Simulation summary

When a (11-20) film of ZnSiCS (about 8 Å thick (on the ordered crystal's own axes), with Te for the outermost S) is calculated with PBEsol, the conduction band minimum below the vacuum level is 3.91 eV.

We ran HSE06 on the (110) surface of Ba2Te3 (I41md) (9.4 Å film) and found that its conduction band minimum below the vacuum level is 3.24 eV.

We ran LDA on a sheet of indium sulfide InS (P6₃/mmc, no. 194) (number of layers: 3) and found that its conduction band minimum below the vacuum level is 5.12 eV.

When the (0001) surface of corundum-type Ga₂O₃ (4.5 Å slab) is calculated with PBEsol, the conduction band minimum below the vacuum level is 3.81 eV. Measurements on Ga2O3 (C2/m) find an electron affinity of 4 eV.

We ran r2SCAN+rVV10 on the (100) surface of lead tin selenide PbSn₄Se₅ (I4/mmm, no. 139) (8.5 Å slab) and found that its conduction band minimum below the vacuum level is 3.69 eV.

When a sheet of SnZrS₂Se₂ is calculated with PBE, the conduction band minimum below the vacuum level is 6.17 eV.

When the (110) surface of zincblende InN (5.3 Å slab) is calculated with revPBE+D3(BJ), the conduction band minimum below the vacuum level is 4.32 eV. In the lab, InN (P63mc) shows an electron affinity of 5.8 eV (approximate value).

We ran HSE06 on a sheet of tungsten sulfide WS₂ (P6₃/mmc, no. 194) (1-layer-thick film) and found that its conduction band minimum below the vacuum level is 3.66 eV. When WS2 (R3m) is measured, the electron affinity is 3.62 eV (film, 1 layer, inverse photoemission with UPS).

We ran PBEsol on the (010) surface of Ge₃STe₂ (Cm, no. 8) (4.0 Å slab) and found that its conduction band minimum below the vacuum level is 3.99 eV.

When a sheet of tungsten telluride WTe₂ is calculated with RPBE, the conduction band minimum below the vacuum level is 3.31 eV.

When a sheet of lead bromide PbBr₂ is calculated with SCAN, the conduction band minimum below the vacuum level is 4.27 eV.

When the (100) surface of theta-Al₂O₃ (11.6 Å slab) is calculated with PBE, the conduction band minimum below the vacuum level is 2.62 eV. Experiment gives Al2O3 (amorphous) an electron affinity of 3 eV.

When the (010) surface of Bi₃SbSeTe₅ (Cm, no. 8) (4.3 Å slab) is calculated with LAK, the conduction band minimum below the vacuum level is 3.38 eV.

When the (11-20) surface of GeSnSSe (R3m) (4.0 Å film) is calculated with HSE06@PBE, the conduction band minimum below the vacuum level is 3.54 eV.

When the (10-11) surface of Rb2O (R-3m) (14.6 Å film) is calculated with PBEsol, the conduction band minimum below the vacuum level is 1.41 eV.

We ran HSE06 on the (11-20) surface of InGaSb2 (P3m1) (11.1 Å film) and found that its conduction band minimum below the vacuum level is 3.66 eV.